{"compound": "cinnabar-type HgSe", "system": "+1.5% biaxial strain in the (10-10) plane", "method": "HSE06@PBE", "theoretical minimum direct energy gap [eV]": 1.144, "experiment": "unstrained HgSe (F-43m): band gap = 0.0 eV (zero-gap material)"}
{"compound": "hexagonal WCrSe4", "space_group": "P-6m2, hexagonal", "system": "+4.5% shear strain between [1-100] and [0001]", "method": "PBE", "theoretical minimum direct energy gap [eV]": 0.458}
{"compound": "orthorhombic W2MoO9", "space_group": "Cmmm, orthorhombic", "system": "+1% biaxial strain in the (001) plane", "method": "PBE", "theoretical minimum direct energy gap [eV]": 0.938}
{"compound": "hexagonal Zr3Si3N8", "space_group": "P-6, hexagonal", "method": "HSE06@PBE", "theoretical minimum direct energy gap [eV]": 3.344}
{"compound": "CsO", "space_group": "Immm", "system": "+1% biaxial strain in the (100) plane", "method": "HSE06@PBE", "theoretical minimum direct energy gap [eV]": 3.503}
{"compound": "GaAl4Sb5", "space_group": "Cm", "system": "-1.2% biaxial strain in the (100) plane", "method": "PBE", "theoretical minimum direct energy gap [eV]": 0.950, "experiment": "Al0.8Ga0.2Sb (alloy, F-43m): band gap = 1.49 eV (300 K, cast ingot, p-type 8.6e17 to 2.8e18 cm-3, optical)"}
{"compound": "W2Mo2S7Se", "space_group": "P3m1", "method": "rev-vdW-DF2", "theoretical minimum direct energy gap [eV]": 1.161}
{"compound": "Hf2Si2SO7", "space_group": "Cm", "system": "+3.6% shear strain between [100] and [010]", "method": "HSE06@PBE", "theoretical minimum direct energy gap [eV]": 5.209}
{"compound": "trigonal WMo3Se2Te6", "space_group": "P3m1, trigonal", "system": "+2.4% biaxial strain in the (0001) plane", "method": "HSE06@PBE", "remark": "doubtful: the step to a band edge, which was taken from another method's bands, may not hold here", "theoretical minimum direct energy gap [eV]": 0.678}
{"compound": "trigonal In5ScN6", "space_group": "P31m, trigonal", "method": "WC", "theoretical minimum direct energy gap [eV]": 0.636}
{"compound": "tetragonal Hg2GeSe4", "space_group": "I-4, tetragonal", "method": "HSE06@PBE", "theoretical minimum direct energy gap [eV]": 1.171, "experiment": "band gap = 1.17 eV (low-temperature tetragonal)"}
{"compound": "trigonal ScGe2SbTe5", "space_group": "P3m1, trigonal", "method": "HSE06", "theoretical minimum direct energy gap [eV]": 0.657}
{"compound": "monoclinic Lu2Si2O7", "space_group": "C2/m, monoclinic", "system": "-1% biaxial strain in the (010) plane", "method": "PBEsol", "theoretical minimum direct energy gap [eV]": 4.610, "experiment": "unstrained Lu2Si2O7 (C2/m): optical gap = 7.15 eV (10 K, exciton peak in synchrotron VUV luminescence excitation)"}
{"compound": "tetragonal ZrTiO4", "space_group": "I-4m2, tetragonal", "method": "HSE06", "theoretical minimum direct energy gap [eV]": 4.158, "experiment": "ZrTiO4 (alloy, Pbcn): band gap = 3.65 eV (diffuse reflectance at room temperature)"}
{"compound": "monoclinic HfO2", "method": "rVV10", "theoretical minimum direct energy gap [eV]": 4.095, "experiment": "smallest direct gap = 5.61 eV (monoclinic, powder, 300 K, diffuse reflectance)"}
{"compound": "rhombohedral InScZnO4", "space_group": "R3m, rhombohedral", "system": "at 4 GPa", "method": "rev-vdW-DF2", "theoretical minimum direct energy gap [eV]": 1.968}
{"compound": "tetragonal HCl", "space_group": "I4mm, tetragonal", "system": "at 3 GPa", "method": "GW (G0W0 from LDA)", "theoretical minimum direct energy gap [eV]": 8.272}
{"compound": "monoclinic GeSi5", "space_group": "Pm, monoclinic", "system": "+3.6% shear strain between [010] and [001]", "method": "PBE", "theoretical minimum direct energy gap [eV]": 0.514}
{"compound": "monoclinic Cd3ZnSe4", "space_group": "Cm, monoclinic", "system": "+1% biaxial strain in the (010) plane", "method": "GLLB-SC", "theoretical minimum direct energy gap [eV]": 1.454}
{"compound": "GaSe", "system": "isolated sheet, +2.4% biaxial strain in its plane", "method": "r2SCAN", "theoretical minimum direct energy gap [eV]": 1.981}
{"compound": "trigonal Ga6P5As", "space_group": "P3m1, trigonal", "system": "+1% biaxial strain in the (0001) plane", "method": "r2SCAN", "theoretical minimum direct energy gap [eV]": 1.141}
{"compound": "rhombohedral InAlPSb", "space_group": "R3m, rhombohedral", "method": "PBEsol", "remark": "doubtful: the gap is so narrow that the bands may be crossed or inverted", "theoretical minimum direct energy gap [eV]": 0.105}
{"compound": "CsSrCl3", "space_group": "Cm", "system": "+1.5% uniaxial strain along [100], other dimensions held", "method": "PBE0@PBE", "theoretical minimum direct energy gap [eV]": 7.315}
{"compound": "ZnSnO3", "space_group": "C2/m", "system": "+3.6% uniaxial strain along [010]", "method": "r2SCAN", "theoretical minimum direct energy gap [eV]": 1.413, "experiment": "unstrained ZnSnO3 (R-3): band gap = 3.7 eV (powder, optical absorption)"}
{"compound": "Zn2SbI", "space_group": "P3m1", "method": "r²SCANh", "theoretical minimum direct energy gap [eV]": 0.287}
{"compound": "orthorhombic Ga3AlP4", "space_group": "Amm2, orthorhombic", "method": "PW91", "theoretical minimum direct energy gap [eV]": 1.598}
{"compound": "trigonal MoSTe", "space_group": "P-3m1, trigonal", "method": "HSE06", "theoretical minimum direct energy gap [eV]": 1.874}
{"compound": "tetragonal K2PtH4", "space_group": "I4/mmm, tetragonal", "system": "-2.4% uniaxial strain along [100], other dimensions held", "method": "r2SCAN", "theoretical minimum direct energy gap [eV]": 3.036}
{"compound": "trigonal Hf3PtS3Se5", "space_group": "P3m1, trigonal", "method": "LAK", "theoretical minimum direct energy gap [eV]": 1.331}
{"compound": "tetragonal Ge2SiN4", "space_group": "I-42d, tetragonal", "method": "HSE06", "theoretical minimum direct energy gap [eV]": 3.979}
{"compound": "InSb-I", "system": "at 4 GPa", "method": "B3LYP", "theoretical minimum direct energy gap [eV]": 0.842, "experiment": "InSb (F-43m) at ambient pressure: band gap = 0.17 eV (298 K, direct)"}
{"compound": "monoclinic Ge2STe", "space_group": "Cm, monoclinic", "system": "+2% biaxial strain in the (001) plane", "method": "PBE0", "theoretical minimum direct energy gap [eV]": 1.676}